When Cd (P63/mmc) is measured, the volume is 21.59 Å³/atom (diffraction). When hcp cadmium in P63/mmc, #194 is calculated with DFT-PBEsol, the volume is 21 Å³/atom.
We ran DFT-PBEsol on a (100) slab of β-GaAlO3 (d_slab = 11.7 Å) and found that its mean distance to the nearest neighbour is 1.844 Å, its distance between the film's outermost nuclei is 9.845 Å and its shortest distance between two atoms is 1.810 Å.
When a (11-20) slab of InGaAs2 in P3m1, #156 (d_slab = 8.3 Å) is calculated with DFT-HSE06, the electron affinity is 3.6 eV.
We ran DFT-PBEsol on Ag2GaAlSe4 in I-4, #82 and found that its lattice constant a is 5.918 Å and its lattice constant c is 11.09 Å.